trigonal Ga4TeSe2S (P3m1, No. 156) by PBE+D3(BJ) (remark: without LO-TO splitting) => highest Γ-point phonon frequency 311 cm⁻¹
tetragonal CaO2 (I4/mmm, No. 139) by HSE06@PBE => theoretical bandgap 5.11 eV
hexagonal Ta3SnSe6 (P6_3/mcm, No. 193) by MACE-MPA-0 (machine-learned potential) => c44 23.90 GPa, Poisson's ratio νH in the Hill approximation 0.270, speed of sound (longitudinal, polycrystalline) 3.590 km s⁻¹, shear sound speed (polycrystalline) 2.015 km s⁻¹, θD^el 230.7 K
Ca2AgGe (P4/mmm) by vdW-DF-cx (remark: doubtful: the average over energy may be far from the value at the Fermi level itself, and can even change the other way) => near-Fermi-level density of states (DOS, window half-width ≈ 0.4 eV) 0.390 states/eV per atom
GeSe, 2D sheet, biaxially strained in plane by +2% by LDA => frequency of the lowest Γ-point optical mode (negative values denote imaginary frequencies) 76.25 cm⁻¹
WMoS3Se (P3m1), +3% biaxial strain in the (0001) plane by PBE+D3(BJ) (remark: doubtful) => average ε∞ 13.07, long-wavelength index of refraction (isotropic average) 3.615
rhombohedral NaNbN2 (R-3m, No. 166), +2% (0001) biaxial strain by r2SCAN => a 3.187 Å, cell length c 16.72 Å, ρ_calc 4.873 g/cm^3, average nearest-neighbor distance 2.226 Å, shortest center-to-vertex distance in the Na coordination polyhedron 2.517 Å, longest Na–X distance (X = first-shell neighbor) 2.517 Å; vs experimental value: unstrained NaNbN2 (R-3m): a = 3.144, c = 16.942 Å (single crystal, single-crystal diffraction)
tetragonal Pb2ZrHfO6 (I4mm, No. 107) by PBEsol => CBM effective mass 0.32 m_e
orthorhombic ZrSiO4 (Cmmm, No. 65) by PBE => Hill-averaged shear modulus GH 121.0 GPa, E_VRH 309.0 GPa; vs experimental value: ZrSiO4 (zircon, I41/amd): shear modulus 98.5 GPa (293 K, resonant ultrasound spectroscopy), Young's modulus 206 GPa
zinc-blende AlP (F-43m, No. 216), +2.25% (001) biaxial strain by RPBE => ΔE vs. the undeformed cell 8.019 meV atom⁻¹, mean biaxial stress (tension positive) 2.659 GPa
InGaO3 II, +2% (0001) biaxial strain by LDA => theoretical minimum vertical band gap 1.579 eV; vs experimental value: unstrained InGaO3 (β-Ga2O3 type, C2/m): band gap 3.3 eV (approximate)
2H-SiC (P63mc), +2.25% shear strain between [0001] and [1-100] by PET-OMAD-S (machine-learned potential) => ΔE vs. the undeformed cell 2.608 meV atom⁻¹, shearing stress (τ) 3.518 GPa
SnGeO2, sheet by WC => theoretical bandgap 2.79 eV
rhombohedral Sc4In3N7 (R-3m, No. 166), 29% unlike-species pairs, R-3m ordering by vdW-DF => theoretical minimum vertical band gap 1.450 eV
calcite-type GaBO3 by HSE06@PBE => theoretical bandgap 5.55 eV
Heusler TaRu2Al (Fm-3m, No. 225) by MACE-MPA-0 (machine-learned potential) => B0 295 GPa
cubic YZn (Pm-3m, No. 221), at the lattice parameters of YCu by PBEsol => B0 89 GPa; vs experimental value: unstrained YZn (Pm-3m): bulk modulus 62 GPa
hexagonal ZrN (P6_3/mmc, No. 194), uniaxially strained by -1% along [0001] by PBEsol => a 3.176 Å, cell length c 5.592 Å, ρ_calc 7.153 g/cm^3, average nearest-neighbor distance 2.306 Å, shortest center-to-vertex distance in the N coordination polyhedron 2.306 Å, longest N–X distance (X = first-shell neighbor) 2.306 Å; vs experimental value: unstrained ZrN (Fm-3m): density 7.29 g/cm³
hexagonal ErS (P6_3/mmc, No. 194) by PBE => ρ_calc 7.414 g/cm^3, average nearest-neighbor distance 2.818 Å, a 3.900 Å, cell length c 6.779 Å, min. NN distance for Er 2.818 Å; vs experimental value: ErS (Fm-3m): density 8.38 g/cm³
tetragonal CdGeO2 (P4mm, No. 99) by rev-vdW-DF2 => formation enthalpy -0.97 eV/atom
Ca2PF (P-3m1) by PBE => volume per atom 22.8 Å³/atom
hexagonal ScBN2 (P-6m2, No. 187) by LDA (remark: doubtful: it relaxed to a cell whose proportions differ from the given one's by over 8%) => volume per atom 12.5 Å³/atom
Ge5C3 (P-43m) by PET-MAD-S 1.6 (machine-learned potential) => Hill-averaged shear modulus GH 94.89 GPa, E_VRH 228.5 GPa, c11 220.6 GPa, c12 82.56 GPa, c44 117.5 GPa, Poisson's ratio νH in the Hill approximation 0.204
Li3Zr2Ir3B (R3m) by WC (remark: doubtful: it includes the strain energy of another functional's geometry) => formation enthalpy -0.38 eV/atom
NiAs-type BaO by PBEsol => CBM effective mass 0.53 m_e; vs experimental value: BaO (phase not stated): electron mass 0.86 m_e (500 to 700 K, polaron, Hall mobility)
tetragonal CaZrO3 (P4mm, No. 99) by revPBE => theoretical bandgap 3.51 eV
AgBiO2 (C2/m), -1.2% uniaxial strain along [001] by PBEsol => theoretical bandgap 1.02 eV
alpha-ThSi2-type CaSi2 by revPBE => theoretical bandgap 0.00 eV; vs experimental value: band gap 0 eV (α-ThSi2 type, a metal, no gap)
β-Ga2O3 (C2/m) by PBEsol => frequency of the lowest Γ-point optical mode (negative values denote imaginary frequencies) 105.6 cm⁻¹, average ε∞ 4.119, long-wavelength index of refraction (isotropic average) 2.030; vs experimental value: electronic permittivity 3.7 (square of refractive index), refractive index 1.9 (β, approximate, near infrared)
rhombohedral Ti6VC2N5 (R3m, No. 160), +1.5% (0001) biaxial strain by LAK => volume per atom 10.0 Å³/atom
hexagonal Ba3BPO3 (P6_3/mmc, No. 194), +1% (0001) biaxial strain by r2SCAN => theoretical bandgap 1.72 eV
orthorhombic Pb3HfNb2O9 (Cmmm, No. 65) by LDA => near-Fermi-level density of states (DOS, window half-width ≈ 0.4 eV) 0.305 states/eV per atom